Simulation summary

TaNi (P4/nmm) | EAM (force field) (remark: without LO-TO splitting) | highest zone-center phonon frequency: 232 cm-1
MgCd2Zn4O7 (Cm) | GGA-PBEsol (remark: without LO-TO splitting) | highest zone-center phonon frequency: 528 cm-1
ordered LiInTe0.5Se1.5 (C2) | GGA-PBEsol (remark: without LO-TO splitting) | highest zone-center phonon frequency: 346 cm-1
InAl2BSb4 (R3m) | MACE-MPA-0 (machine-learned potential) (remark: without LO-TO splitting) | highest zone-center phonon frequency: 452 cm-1
NbMoSSe3 (P3m1) | r2SCAN+D3(BJ) (remark: without LO-TO splitting) | highest zone-center phonon frequency: 421 cm-1
ilmenite-type zinc metagermanate (R-3), +1.5% biaxial strain in the (11-20) plane | GGA-PBEsol (remark: without LO-TO splitting) | highest zone-center phonon frequency: 673 cm-1
CuHg2InSe4 (I-42m), on the lattice of CuHg2GaSe4 | GGA-PBEsol (remark: without LO-TO splitting) | highest zone-center phonon frequency: 225 cm-1
beta′-TiCu4 | EAM (force field) (remark: without LO-TO splitting) | highest zone-center phonon frequency: 283 cm-1
Ir2Pt (Immm) | SevenNet-l3i5 (machine-learned potential) (remark: without LO-TO splitting) | highest zone-center phonon frequency: 142 cm-1
Nb3CN2 (Amm2) | HSE (remark: without LO-TO splitting) | highest zone-center phonon frequency: 736 cm-1
hafnium dioxide (P4_2/nmc), +1.8% shear strain between [001] and [110] | PET-MAD-S 1.6 (machine-learned potential) (remark: without LO-TO splitting) | highest zone-center phonon frequency: 686 cm-1; vs observed: unstrained HfO2 (P21/c): highest zone-centre phonon = 773 cm⁻¹ (Raman scattering)
TiWSe2Te2 (P-6m2) | r2SCAN+rVV10 (remark: without LO-TO splitting) | highest zone-center phonon frequency: 289 cm-1
Ca3ZnAg2 (P4/mmm) | PET-MAD-S 1.6 (machine-learned potential) (remark: without LO-TO splitting) | highest zone-center phonon frequency: 180 cm-1
GaAl2N2As (P2_1) | PET-OMAD-S (machine-learned potential) (remark: without LO-TO splitting) | highest zone-center phonon frequency: 650 cm-1
ordered Si2.5Ge0.5C2 (Cm) | GGA-PBEsol (remark: without LO-TO splitting) | highest zone-center phonon frequency: 798 cm-1
ordered Cd0.5Zn0.5SnTe2 (C2/m) | GGA-PBEsol (remark: without LO-TO splitting) | highest zone-center phonon frequency: 133 cm-1